Computed values

| formula | space group | system | functional | remark | result | lab value |
|---|---|---|---|---|---|---|
| BaSnO₂ | P4mm, #99 | - | LDA | - | computed band gap 0.81 eV | - |
| Cd₃ZnS₄ | Cm, #8 | -1.2% [100] uniaxial strain | MACE-MPA-0 (machine-learned potential) | - | volume 24.6 Å³/atom | - |
| TiZrN₂ | P6̄m2, #187 | - | GGA-PBEsol | doubtful | mean Fermi velocity 4.274 10⁵ m/s | - |
| ScInGa₂O₆ | P3̄m1, #164 | - | r²SCAN | without LO-TO splitting | highest zone-center phonon 687 cm-1 | - |
| silver chromium diselenide | R3m, #160 | (0001) plane strained biaxially by +1% | PBE+U | - | largest spin moment on one atom 3.420 μB; energy relative to the unstrained cell 1.112 meV/atom; mean in-plane stress, positive in tension 0.819 GPa | unstrained AgCrSe2 (layered R3m, ordered Ag): ordered moment 2.58 μB (for Cr, 1.5 K, neutron powder diffraction) |
| YInN2 | P3m1 | on the lattice of ScInN2 | r²SCAN | - | computed smallest direct gap 1.589 eV | - |
| silicon dicarbide | P3̄m1, #164 | +1% equibiaxial strain in (0001), other strain components zero | GGA-PBEsol | without LO-TO splitting | highest zone-center phonon 1167 cm-1 | - |
| SnGeSi₂O₈ | C2, #5 | -1% [100] uniaxial strain | GGA-PBE | - | longest distance from O to its first shell of neighbours 1.771 Å; mean transverse strain 0.193 % | - |
| K₄ZnP₂ | R3̄m, #166 | - | GGA-PBE | - | volume 34.1 Å³/atom | volume 34.53 Å³/atom (diffraction) |
| hexagonal GST | P3̄m1, #164 | +3.6% [112̄0]/[0001] shear strain | PBE0@PBE | doubtful: the k-points may have missed a band edge, or a crossing of bands | computed smallest direct gap 1.042 eV | unstrained Ge2Sb2Te5 (hexagonal, P-3m1): optical gap 0.5 eV |
| Mg3Zn5S7Se | P3m1 | - | GGA-PBEsol | - | volume 20.8 Å³/atom | - |
| YInGaN₃ | C2/m, #12 | at 3 gigapascals | GGA-PBEsol | - | electron effective mass 0.12 m_e | - |
| TiTaRuCu | P4mm, #99 | - | GGA-PBE | - | density 10.84 g/cm³; mean distance to the nearest neighbour 2.661 Å; lattice constant a 3.075 Å; lattice constant c 6.370 Å; mean distance from the Cu site to its 14 nearest neighbours 2.874 Å | - |
| Au4Pb2P3Sb | Cm | +1% uniaxial strain along [100] | GGA-PBEsol | - | longest distance from Au to its first shell of neighbours 2.917 Å; mean transverse strain -0.315 % | - |
| WMoO₆ | P4mm, #99 | - | GGA-PBE | - | volume 14.4 Å³/atom | - |
| W₂MoO₉ | P3̄m1, #164 | (112̄0) plane strained biaxially by +1.2% | GGA-PBEsol | - | volume 13.9 Å³/atom | - |
| Pb₂Ge₂Se₃Te₃ | Cm, #8 | +3% equibiaxial strain in (001), other strain components zero | rVV10 | - | density of states within about 0.2 eV of the Fermi level 0.665 states/eV per atom; energy relative to the unstrained cell 13.78 meV/atom; mean in-plane stress, positive in tension 2.247 GPa | - |
| BST50 | P4/mmm, #123 | - | GGA-PBE | doubtful: it includes the strain energy of another functional's geometry | formation energy -3.10 eV/atom | - |
| YGa₂ | P6/mmm, #191 | - | r²SCAN | without LO-TO splitting | highest zone-center phonon 279 cm-1 | - |
| Ba₂SrHf₃O₉ | P4/mmm, #123 | - | AM05 | - | computed band gap 3.57 eV | - |
| zinc metastannate | R32, #155 | - | r²SCAN | - | hole mass (harmonic mean over directions) 1.664 m_e; shear modulus (Hill average) 61.07 GPa; Young's modulus (Hill average) 164.5 GPa; elastic constant C11 288.4 GPa; elastic constant C12 159.4 GPa | - |
| Si₂GeSn | R3m, #160 | +3% [112̄0]/[0001] shear strain | PET-OMat-S (machine-learned potential) | - | energy relative to the unstrained cell 2.422 meV/atom; shear stress 1.024 GPa | - |
| YAg2Al3 | P6/mmm | on the lattice of YNi2Al3 | LDA (VWN) | - | computed band gap 0.00 eV | - |
| RuNiAl₂ | P4/mmm, #123 | (001) plane strained biaxially by -3% | GGA-PBEsol | - | strain normal to the (001) plane 2.593 % | - |